First-principles data

Ge2SeTe (space group R3m) was studied in DFT (LDA), where its bulk modulus equals 44 GPa. In the lab, Ge2SeTe (alloy, R3m) shows a bulk modulus of 43 GPa (synchrotron powder XRD in a diamond anvil cell). Al6P5As (space group C222) was studied in GFN1-xTB (tight binding), where its bulk modulus equals 69 GPa. Within DFT-PBEsol, the Ag-Cu-Al compound Ag2Cu3Al2 (space group C2/m) is found to have a bulk modulus of 133 GPa. Sc3Zr (space group P4/mmm) was studied in DFT-PBEsol, where its bulk modulus equals 63 GPa. ordered HgSe0.75Te0.25 (space group Amm2) was studied in DFT-PBEsol, where its bulk modulus equals 48 GPa. Within PET-OMAD-S (machine-learned potential), the Mg-Ir-Rh-Sn compound Mg3Ir2RhSn3 (space group P-62m) is found to have a bulk modulus of 120 GPa. Within DFT-PBEsol, the Nb-Pt compound NbPt2 (space group Cmcm) (remark: doubtful: this method may have relaxed the cell to another structure than the given one) is found to have a bulk modulus of 257 GPa. the Ca-Ni-In compound CaNi3In2 (space group P6/mmm) was studied in PET-OMat-S (machine-learned potential), where its bulk modulus equals 89 GPa. strontium silver palladium silicide (SrAgPdSi2) (space group I-4m2) was studied in SevenNet-l3i5 (machine-learned potential), where its bulk modulus equals 83 GPa. Within PET-OMat-S (machine-learned potential), BeAg2SiS4 (space group I-4) is found to have a bulk modulus of 68 GPa. MgZr2Ga (space group P4/mmm) was studied in hybrid DFT (HSE06), where its bulk modulus equals 91 GPa. Within DFT-PBEsol, the Mo-Co compound MoCo8 (space group I4/mmm) is found to have a bulk modulus of 250 GPa. the W-Ni compound WNi4 (space group R-3m) was studied in DFT-PBEsol, where its bulk modulus equals 231 GPa. ordered CdS0.8Te0.2 (space group I-4) was studied in Stillinger-Weber (force field), where its bulk modulus equals 57 GPa. Within DFT-PBEsol, the W-Ru compound WRu2 (space group P-1) is found to have a bulk modulus of 318 GPa. Within PET-OMat-S (machine-learned potential), Ba4PbTe5 (space group I4/mmm) is found to have a bulk modulus of 29 GPa.